DFT results

Calculations on the (110) surface of IrRhIn2 [Fm-3m] (4.5 Å film) with r2SCAN+SOC yield a WF of 4.64 eV. With LDA, we obtain for a (10-10) slab of NaGeSb [P6_3mc] (7.0 Å film) an E_vac − E_CBM of 3.39 eV. In the lab, TaNO (P21/c) shows a volume of 10.66 Å³/atom (diffraction). With SevenNet-l3i5 (machine-learned potential), we obtain for anatase-type TaNO a volume per atom of 13.3 Å^3/atom. With PBEsol, we obtain for Lu3Ru2Ge3 [Cmcm] a density of states N(E) averaged over approximately EF ± 0.4 eV of 0.470 states/eV per atom. Calculations on a neutral Sn interstitial in GeSi6C6Sn [Cm] (28-atom cell) with r2SCAN+SOC yield a density of states N(E) averaged over approximately EF ± 0.4 eV of 0.143 states/eV per atom. Calculations on a (10-10) slab of LiYbCu2P2 [P-3m1] (3.4 Å film) with r²SCAN yield a WF of 4.29 eV. With r²SCAN, we obtain for a Zn_{La} (q = 0) center in BaLa2Zn3 [P4/mmm] (24-atom cell, from the pure elements) a defect formation enthalpy ΔHf of 0.97 eV. With optB86b-vdW, we obtain for an Y_{K} (q = 0) center (site 2 of 2) in K2YBiS4 [P2/m] (32-atom cell, from the pure elements) (remark: doubtful: it includes the strain energy of another functional's geometry) a defect formation enthalpy ΔHf of 1.53 eV. With PBEsol, we obtain for NbNi2Al [P63/mmc] a bulk modulus B0 of 197 GPa. With optPBE-vdW, we obtain for a Sn_{Mg} center (next to 2 Ca and 10 Mg) in CaMg14Hf [P-6m2] (1 in 28) (remark: doubtful: it includes the strain energy of another functional's geometry) an energy of substitution of -0.83 eV. With r²SCAN, we obtain for a (100) slab of Ag2In2Sn [P4/mbm] (4.1 Å film) a WF of 3.99 eV. With PBEsol, we obtain for the (100) surface of Ti2VGe2 [P4/mbm] (6.5 Å film) a density of states N(E) averaged over approximately EF ± 0.2 eV of 0.929 states/eV per atom, a DOS spin polarization near EF of -11.21 % and a maximum local spin moment of 1.232 Bohr magnetons. Calculations on a (100) slab of Fr4RbBr5 [Immm] (10.2 Å film) with HSE06 yield a ⟨dNN⟩ of 3.527 Å, a distance between the top and bottom atomic planes of the slab of 7.742 Å and a smallest interatomic separation of 3.334 Å. With r2SCAN+D3(BJ), we obtain for a neutral B interstitial in Al3B5N5P3 [Cm] (32-atom cell) a maximum atomic displacement in the host lattice of 1.103 Å. With r2SCAN+SOC, we obtain for a V_{Rh} (q = 0) center in LaRhGa6 [P4/mmm] (32-atom cell, from the pure elements) (remark: doubtful: it includes the strain energy of another functional's geometry) a defect formation enthalpy ΔHf of 2.57 eV. Calculations on a (110) slab of Hf5CoZn4 [P4/mmm] (6.8 Å film) with LDA (remark: doubtful: it includes the strain energy of another functional's geometry) yield a surface formation energy of 2.33 J/m2. With LDA, we obtain for Ru7Rh5 [P3m1] a density of states N(E) averaged over approximately EF ± 0.4 eV of 1.039 states/eV per atom. With LDA, we obtain for a (001) slab of Co5Se8 [F-43m] (4.8 Å film) a WF of 5.18 eV. Calculations on BiAsSe3 [R3m] with HSE06 yield a calculated Eg of 0.75 eV. With HSE06, we obtain for a S_{Se} center (4-fold site) in Ag2SiSe3 [P2_1/c] (1 in 12) a calculated width of the largest electronic gap close to EF of 1.788 eV and a calculated ε(lowest unoccupied) − ε(highest occupied) of 1.788 eV. Calculations on the (11-20) surface of BaZnSi [P63/mmc] (4.3 Å film) with r²SCAN yield a ⟨dNN⟩ of 2.633 Å, a distance between the top and bottom atomic planes of the slab of 2.525 Å and a smallest interatomic separation of 2.288 Å. With r2SCAN+SOC, we obtain for a Mg_{Al} center in Sc2InAlN4 [Cmmm] (1 in 6) an energy of substitution of 1.38 eV. Calculations on Nb2O3 (niobium(III) oxide) [R-3] with PBEsol yield a volume per atom of 13.4 Å^3/atom. With optB86b-vdW, we obtain for a (11-20) slab of LiAuH2 [R-3m] (14.1 Å film) (remark: doubtful: the k-points may have missed a band edge, or a crossing of bands) an E_vac − E_CBM of 4.07 eV. Calculations on a H_{i} (q = 0) center in MgCu2O4 [I4_1/amd] (28-atom cell) with HISS yield a calculated ε(lowest unoccupied) − ε(highest occupied) of 1.427 eV, a total spin magnetic moment of the cell of 1 Bohr magnetons and a maximum local spin moment of 0.747 Bohr magnetons. Calculations on the (10-10) surface of Y2ZrZn3 [P-3m1] (16.8 Å film) with PBEsol yield a WF of 3.15 eV. With r²SCAN, we obtain for a (001) slab of CuP2 (copper diphosphide) [P2_1/c] (6.9 Å film) a ⟨dNN⟩ of 2.191 Å, a distance between the top and bottom atomic planes of the slab of 5.900 Å and a smallest interatomic separation of 2.128 Å. Calculations on the (001) surface of Sr2AgGe2 [C2/m] (9.8 Å film) with PBEsol yield a calculated Eg of 0.00 eV. Calculations on Cd2Zn2Hg2S5Te [P1] with PET-OMat-S (machine-learned potential) yield a bulk modulus B0 of 52 GPa. With r²SCAN, we obtain for Bi substituting for Te (next to 4 Cd) in Cd3Hg2Se2Te3 [Cm] (1 in 9) an energy of substitution of 2.05 eV. Calculations on Ag substituting for Zn (site 2 of 3) in Ca5Zn3 [Fmmm] (1 in 12) with r²SCAN yield a density of states N(E) averaged over approximately EF ± 0.4 eV of 0.804 states/eV per atom. With r²SCAN, we obtain for CoRuCu16 [C2/m] (remark: doubtful: it includes the strain energy of another functional's geometry) a formation energy of 0.09 eV atom⁻¹.